Simulation summary

formula  space group  functional  remark  formation energy [eV per atom]  expt.
Al4P2S3  P-6m2  r2SCAN+D3(BJ)  doubtful: it includes the strain energy of another functional's geometry  -0.61  -
MnP-type NiSi  Pnma  PBE  doubtful: it includes the strain energy of another functional's geometry  -0.48  formation enthalpy = -86.3 kJ/mol